| Formula | Space group | Case | Method | Remark | Result | observed |
|---|---|---|---|---|---|---|
| Nb5Ir4Zn | P4/mmm | V substituting for Nb (site 2 of 3), 1 in 20 | r2SCAN | - | lattice parameter a 2.854 Å; cell length c 19.35 Å; average nearest-neighbor distance at the 12-coordinate dopant site 2.780 Å; relative change in volume per atom -0.632 % | - |
| PtCoGe | - | (010) film, about 9 Å thick (on the ordered crystal's own axes) | PBEsol | - | lattice parameter a 3.773 Å; cell parameter along the b axis 5.806 Å; nearest-neighbor distance averaged over all atoms 2.392 Å; thickness t measured between outermost atomic centres 7.514 Å | - |
| Y2Zn4GaAl3 | P-4m2 | - | r2SCAN | - | lattice parameter a 4.116 Å; cell length c 10.73 Å | - |
| Sr₄As₂Te | I4₁/amd | - | r2SCAN | - | lattice parameter a 9.381 Å; cell length c 13.25 Å | - |
| Ge₈SSe₆Te | P1 | - | PBEsol | - | lattice parameter a 3.932 Å; cell parameter along the b axis 6.972 Å; cell length c 13.58 Å | - |
| Au3In2Sb | Cmcm | - | r2SCAN | - | lattice parameter a 13.04 Å; cell parameter along the b axis 7.477 Å; cell length c 5.605 Å; density ρ 11.46 g/cc; nearest-neighbor distance averaged over all atoms 2.813 Å; minimum interatomic distance 2.802 Å | - |
| HfTiMo₂W₂O₁₈ | I4mm | - | r2SCAN | doubtful: the cells may be in different spin or electronic states, so their differences needn't come from the stated change | lattice parameter a 5.362 Å; cell length c 24.38 Å | - |
| MgLa₂GeO₆ | R-3 | Cr_Ge defect, 1 out of 4 | r2SCAN | - | lattice parameter a 5.525 Å; cell length c 13.32 Å; average nearest-neighbor distance at the 6-coordinate dopant site 1.909 Å; relative change in volume per atom 0.088 % | - |
| Ga5AlN5P | Cm | C substituting for N (site 4 of 5), 10% C | r2SCAN | - | lattice parameter a 12.32 Å; cell parameter along the b axis 3.203 Å; cell length c 7.898 Å; average nearest-neighbor distance at the 4-coordinate dopant site 1.968 Å; relative change in volume per atom 0.507 % | - |
| CaAl₂Si₂ | P6₃/mmc | Pb_Si defect, 1 out of 12 | r2SCAN | - | lattice parameter a 4.173 Å; cell length c 14.34 Å; average nearest-neighbor distance at the 4-coordinate dopant site 2.760 Å; relative change in volume per atom 2.240 % | - |
| CaF2-type NiSi₂ | - | - | r2SCAN | - | lattice parameter a 5.384 Å; density ρ 4.889 g/cc; nearest-neighbor distance averaged over all atoms 2.331 Å; minimum interatomic distance 2.331 Å | a = 5.406 Å (cubic Fm-3m, diffraction), density 4.83 g/cm³ (cubic, 298 K) |
| MgB₄ | Pnma | Cr_Mg defect, 1 out of 8 | r2SCAN | - | lattice parameter a 5.458 Å; cell parameter along the b axis 4.377 Å; cell length c 7.417 Å; average nearest-neighbor distance at the 5-coordinate dopant site 2.420 Å; relative change in volume per atom -0.246 % | - |